Ca3Ni5Si [P-3m1]; r²SCAN; density 5.33 g/cm³; energy above competing phases 30 meV/atom; cohesive energy 4.07 eV/atom; states at Fermi level 0.53 per eV per atom
MnO [Pa-3]; r²SCAN; volume 11.6 Å³/atom; vs experimental value: MnO (Fm-3m): volume = 10.96 Å³/atom (diffraction)
orthorhombic Ag3NaO2 [Ibam, orthorhombic]; r2SCAN+rVV10; energy of formation -0.57 eV/atom
monoclinic Cs3NiO6 [C2/c, monoclinic]; r2SCAN+U; density 3.86 g/cm³; energy above competing phases 31 meV/atom